PBE force theorem gives pyrophanite (MnTiO3) [R-3] (transition: Néel) a Curie-Weiss temperature by the force theorem of -396 K, a magnon bandwidth by the force theorem of 24 meV and a magnon speed by the force theorem of 9.5 km/s. Measurements on MnTiO3 (R-3) find a Curie-Weiss temperature of -219 K (I, magnetic susceptibility) and a highest magnon energy of 10.7 meV (at 2 K, by inelastic neutron scattering).

PBE force theorem predicts that FeWN₂ [P6₃/mmc, hexagonal] (transition: Néel) has a Curie-Weiss temperature by the force theorem of -97 K.